Calculations on rhombohedral Al4C4Mg3S (R-3m) with r²SCAN with the gap of HSE06, with independent particles yield an imaginary refractive index k of the film at 633 nm of 0.00 and a thin-film refractive index (n) at λ = 633 nm of 2.66. With r²SCANh, we obtain for CuScS2 (Pnma) a calculated minimum direct energy gap of 2.30 eV, a ρ of 3.94 g/cm^3 and an energy relative to competing phases of 11 meV/atom. As measured, CuScS2 (P3m1) has a smallest direct gap of 2.3 eV (optical absorption). With r²SCAN+rVV10, we obtain for orthorhombic CsRb2TaTe4 (Pnma) a B_0 of 14 GPa. Calculations on alpha-GeTe with Boltzmann transport at a constant relaxation time (r²SCAN's bands fitted to HSE06's, with spin-orbit coupling) yield a peak thermoelectric power factor (PF) for electrons at 600 K with a constant relaxation time of 10 fs of 176.3 μW/(cm K²), a peak thermoelectric power factor (PF) for electrons along the most favorable axis at 600 K with a constant relaxation time of 10 fs of 186.0 μW/(cm K²), a maximum p-type power factor at 600 K (τ = 10 fs) of 57.1 μW/(cm K²), a (S²σ)_max for hole doping along the highest-PF axis (CRTA, τ = 10 fs, T = 600 K) of 69.9 μW/(cm K²), an undoped Seebeck coefficient at 600 K of 2 uV/K and a conductivity effective mass m*_c at 600 K for an electron concentration of 10²¹ cm⁻³ of 0.25 mₑ. Calculations on hexagonal BeNb2O4 (P63/mmc) with DFT-r2SCAN yield a ρ of 5.88 g/cm^3, an energy relative to competing phases of 121 meV/atom and a cohesive energy of 6.58 eV atom⁻¹. With r²SCAN+rVV10, we obtain for orthorhombic PoS2Sc2 (Immm) a rigidity modulus of 32 GPa and an elastic modulus (E) of 81 GPa. Calculations on tetragonal As2BaGe (I-42d) with HSE06+D3 yield a net magnetization of 0.00 Bohr magnetons per atom. Calculations on orthorhombic LiScSi (Pnma) with DFT-r2SCAN yield an atomic volume of 16.9 Å3/atom. With DFT-HSE06, we obtain for monoclinic BaF2O3W (P21) a high-frequency dielectric constant of 2.88, a frequency of the softest optical mode at the Brillouin-zone center of 56 cm^-1 and a highest zone-centre phonon wavenumber with the longitudinal-optical (LO) correction of 1002 cm^-1. With DFT-r2SCAN, we obtain for orthorhombic O5RbSbSi (Pna21) a B_0 of 101 GPa. With DFT-r2SCAN, we obtain for rhombohedral B2C2Ti2W (R-3m) a B_0 of 288 GPa. With DFT-HSE06, we obtain for orthorhombic Ga2Ge2Ir2RuZn (Pnn2) a calculated minimum direct energy gap of 0.32 eV. Calculations on orthorhombic BCu2GaS4 (Pna21) with DFT-HSE06 yield a calculated minimum direct energy gap of 2.66 eV. Calculations on Nb3V5O20 (P4) with DFT-r2SCAN yield a B_0 of 41 GPa. Calculations on ZrMnFe4 (F-43m) with DFT-r2SCAN yield an atomic volume of 13.8 Å3/atom. Calculations on tetragonal Cu2P2Sr (I4/mmm) with DFT-r2SCAN yield a ρ of 5.53 g/cm^3, a cohesive energy of 3.91 eV atom⁻¹ and a total density of states (TDOS) at E_F of 0.209 per eV per atom. With DFT-r2SCAN, we obtain for tetragonal Ga3Pt12Sb (P4/mmm) a rigidity modulus of 73 GPa and an elastic modulus (E) of 198 GPa. Calculations on monoclinic NbNpO5 (C2/m) with DFT-r2SCAN yield an atomic volume of 15.9 Å3/atom. Calculations on trigonal Ga2HgSe2Si6 (P-3m1) with r²SCAN+rVV10 yield a B_0 of 43 GPa. Calculations on hexagonal Ge2Ti (P6222) (spin-orbit: if heavy) with linear response in r²SCAN yield a λ_e-ph of 0.38. With r²SCAN+rVV10, we obtain for monoclinic KRbTe3Zr (C2/m) a rigidity modulus of 16 GPa and an elastic modulus (E) of 40 GPa. Calculations on monoclinic Ir2MnSe4 (C2/m) with Boltzmann equation in r²SCAN yield a wave-like tunneling fraction of the lattice thermal conductivity at 300 K from the Boltzmann transport equation with r2SCAN of 2.22 % and a mean relative phonon linewidth at 300 K (BTE, r2SCAN) of 1.54 %. With r²SCAN+U+rVV10, we obtain for TaVO5 (Cc) an atomic volume of 11.0 Å3/atom. Experiment gives TaVO5 (Pnma) a volume of 16.19 Å³/atom (diffraction). Calculations on rhombohedral B2MgO6Zr (R-3) (temperature: 300, mass of: Zr, mass: 24.3) with Boltzmann equation in r²SCAN, with Zr's mass set to 24.3 yield an orientation-averaged phonon thermal conductivity at 300 K from the Boltzmann transport equation using r²SCAN and a modified mass for one element of 13.98 W/(m K), a largest principal value of the r2SCAN BTE lattice thermal conductivity tensor at 300 K with the mass of one element artificially altered of 15.02 W/(m K), a smallest principal component of the lattice thermal conductivity tensor at 300 K from the Boltzmann transport equation with r²SCAN and a modified mass for one element of 11.89 W/(m K), a r2SCAN-BTE phonon thermal conductivity anisotropy factor (highest/lowest direction) at 300 K after changing the atomic mass of one element of 1.26, a direction-averaged κ_L at 300 K without isotope scattering (r2SCAN phonon BTE, modified atomic mass for one element) of 14.28 W/(m K) and a mean relative phonon linewidth at 300 K (BTE, r2SCAN, one element's mass changed) of 1.11 %. With DFT-r2SCAN, we obtain for the (01-12) surface of La2NiIr3 (R-3m) (no spin) a surface energy σ of 1.54 J/m2. With DFT-r2SCAN, we obtain for a (101)-oriented tetragonal Cu2Si2Y surface (I4/mmm) a vacuum work function of 3.15 eV. Calculations on cubic MnMo2O4 (Fd-3m) with r²SCAN+U yield a rigidity modulus of 38 GPa and an elastic modulus (E) of 105 GPa. Calculations on tetragonal CoNiV2 (P4/mmm) (wavelength: 1000, thickness: 10) with DFT-PBEsol yield a lowest principal plasma energy of 5.96 eV, a plasma frequency anisotropy ω_p,mid/ω_p,max along the principal axes of 0.98, a spectral reflectance at 1000 nm of 69 %, a −Re(ε)/Im(ε) at a wavelength of 1000 nm of 0.06, a lightness index L* of 84 and a color coordinate a* of -1. With DFT-r2SCAN, we obtain for rhombohedral Gd3NO3 (R3m) a B_0 of 145 GPa. Calculations on cubic BaHfKO6Ta (F-43m) with DFT-r2SCAN yield a ΔH_f of -3.30 eV atom⁻¹. Calculations on triclinic C17H50Br (P1) with r²SCAN+rVV10 yield an atomic volume of 8.9 Å3/atom. Calculations on rhombohedral AlAu4Zn3 (R-3m) with DFT-r2SCAN yield a net magnetization of 0.00 Bohr magnetons per atom.